compound, symmetry, case, functional, remark, atomic volume [Å3/atom], expt.
indium antimonide, -, -, PBE+D3(BJ), -, 34.8, volume = 34.12 Å³/atom (diffraction)
cubic copper gallium selenide (CuGa5Se8), F-43m, -, SevenNet-l3i5 (machine-learned potential), -, 22.4, -
orthorhombic hafnium tungsten titanium oxide (HfWTi2O8), Pmm2, +1.5% equibiaxial strain in (001), PET-MAD-S 1.6 (machine-learned potential), doubtful: it relaxed to a cell whose proportions differ from the given one's by over 8%, 17.4, -
La2PbSnO6, R-3, +2.4% uniaxial strain along [11-20], DFT-PBE, -, 16.7, -
Mg2Pb, Fm-3m, -1.5% uniaxial strain along [001], PW91, -, 27.5, unstrained Mg2Pb (Fm-3m): volume = 26.62 Å³/atom (diffraction)
hexagonal chromium nitride, P-6m2, -, DFT-PBEsol, -, 7.8, CrN (Fm-3m): volume = 8.92 Å³/atom (diffraction)
tetragonal Ca2CoGe2O7, P-421m, -, PBE+U, -, 14.1, -
α-quartz SiO2, P3121, +2% uniaxial strain along [0001], DFT-PBEsol, -, 13.1, unstrained SiO2 (P3121): volume = 12.58 Å³/atom (diffraction)